Calculated properties

| Crystal | Space group | System | measured | Theory | Result |
|---|---|---|---|---|---|
| Ni2GeSi | Pmc21 | -1.5% biaxial strain in the (001) plane | - | PET-MAD-S 1.6 (machine-learned potential) | strain-induced change in total energy 2.013 meV atom⁻¹; mean in-plane normal stress in the tension-positive convention -2.576 GPa |
| zirconium vanadium phosphide (ZrVP) | Pnma | -0.5% biaxial strain in the (100) plane | unstrained ZrVP (Pnma): volume = 15.39 Å³/atom (diffraction) | SevenNet-l3i5 (machine-learned potential) | volume per atom 15.3 Å³ per atom |
| GeSe | - | 2D form, +1.5% uniaxial strain along a shortest lattice vector | - | PBEsol | in-plane lateral strain -1.024 % |
| PtNiTe2 | R3m | +2.25% biaxial strain in the (0001) plane | - | optB88-vdW | volume per atom 22.5 Å³ per atom |
| rock-salt GaAs | - | - | GaAs (F-43m): volume = 22.59 Å³/atom (diffraction) | r2SCAN | volume per atom 18.9 Å³ per atom |
| Zn2PbBi intermetallic | Pm | - | - | PBEsol | electronic density of states near the Fermi level (within about 0.2 eV) 0.379 states/eV per atom; mean carrier speed at the Fermi energy 10.17 10⁵ m/s; arithmetic mean of the Voigt and Reuss shear moduli 20.96 GPa; Hill Young's modulus EH 56.06 GPa; Poisson's ratio (Voigt–Reuss–Hill average) 0.338; longitudinal sound speed in the polycrystalline material 2.950 km s⁻¹ |
| HfZr2GeS8 | P-4m2 | - | - | HSE06 | calculated bandgap energy 0.00 eV |
| InBi intermetallic | P63/mmc | - | InBi (P4/nmm): volume = 29.88 Å³/atom (diffraction) | PBEsol | volume per atom 30.0 Å³ per atom |
| TaNbN2 | Pmc21 | - | - | PET-OMat-S (machine-learned potential) | formation energy -0.79 eV/atom |
| chalcopyrite MgSiP2 | - | -0.8% uniaxial strain along [001] | unstrained MgSiP2 (I-42d): volume = 20.65 Å³/atom (diffraction) | PBEsol | volume per atom 20.7 Å³ per atom |
| AlBN2 | R3m | - | - | MACE-MPA-0 (machine-learned potential) | volume per atom 8.3 Å³ per atom |
| yttrium tantalum niobium oxide (Y2TaNbO8) | C2 | - | - | LAK | harmonic mean of the directional hole effective masses 1.847 m_e |